Computed values

DFT (r2SCAN) gives MoTaN2 (space group P6_3/mmc, no. 194) a volume per atom of 10.4 A^3/atom.

RPBE predicts that Si3P4 (space group P6_3/m, no. 176) has a volume per atom of 22.1 A^3/atom.

DFT-PBE predicts that Si2N2O (space group Cmc2_1, no. 36) ((001) biaxial strain, ε = -0.5%) has a volume per atom of 12.1 A^3/atom. Measurements on unstrained Si2N2O (Cmc21) find a volume of 11.70 Å³/atom (diffraction).

PET-MAD-S 1.6 (machine-learned potential) predicts that InCuAu (space group Cmcm, no. 63) has a volume per atom of 17.1 A^3/atom.

PET-OMAD-S (machine-learned potential) gives B2 AgMg ((001) biaxial strain, ε = +3%) a volume per atom of 18.0 A^3/atom. When unstrained AgMg (Pm-3m) is measured, the volume is 16.85 Å³/atom (diffraction).

DFT-PBE gives ordered Hf0.75Zr0.25N (space group C2/m, no. 12) ((010) biaxial strain, ε = -3%) a volume per atom of 11.3 A^3/atom.

DFT-PBE gives Ta2HfC3 (space group P-3m1, no. 164) (-0.5% strain applied along the [1-100] axis) a volume per atom of 11.4 A^3/atom.

r²SCAN+D3(BJ)+SOC predicts that ordered W0.5Mo0.5S2 (space group P-3m1, no. 164) ((0001) biaxial strain, ε = +0.5%) has a volume per atom of 18.1 A^3/atom.